First-principles data

KCuO in #139, under biaxial strain of -1.5% in the (001) plane / hybrid DFT (HSE06) / cell parameter a: 9.219 Å / length of lattice vector c: 5.552 Å / D_calc: 3.340 g/cm³ / mean nearest-neighbour (NN) spacing: 2.106 Å / shortest Cu nearest-neighbour distance: 1.821 Å / maximum distance from Cu to its first-shell neighbors: 1.821 Å [measured: unstrained KCuO (I4/mmm): a = 9.35, c = 5.44 Å (diffraction); unstrained KCuO (KAgO type, I-4m2): density = 3.32 g/cm³ (X-ray density)]
Pb2Cd3S3Te2 in R3m / DFT (r2SCAN) (remark: doubtful: the gap is so narrow that the bands may be inverted) / harmonic average of the effective mass of holes over crystal directions: 0.333 m_e